Simulation summary

ordered GaTe$_{0.5}$S$_{0.5}$ [R3m, rhombohedral] / r2SCAN+rVV10 / hole effective mass (harmonic mean over directions): 0.417 m_0
In2AlAs3 [C2221] / rSCAN / calculated minimum vertical band gap: 0.825 eV
dialuminum triselenide (Al$_2$Se$_3$) [Cc, monoclinic], biaxially strained by -1% in the (001) plane / GGA-PBEsol / static relative permittivity: 10
chromium ditelluride (CrTe$_2$) [Cmcm, orthorhombic] / optPBE-vdW / net spin moment: 0.0 Bohr magnetons per atom [experimental value: CrTe2 (P-3m1): saturation moment per atom 0.5667 μB]
C$_2$CoN$_2$S$_2$ [C2/m, monoclinic] / r2SCAN+rVV10 (remark: without LO-TO splitting) / ω$_{max}$(Γ): 2172 cm^-1
AgNi$_5$ [Cmmm, orthorhombic], in the Ni$_5$In lattice / PET-OMat-S (machine-learned potential) (remark: without LO-TO splitting) / ω$_{max}$(Γ): 249 cm^-1
AsCa$_4$Cu$_4$Sb$_3$ [I4mm, tetragonal] / r2SCAN meta-GGA / average volume per atom: 22 Å^3/atom
AlGaPd$_2$Sr [I$\bar{4}$m2, tetragonal] / WC / electronic density of states near the Fermi level (within about 0.2 eV): 0.500 states/eV per atom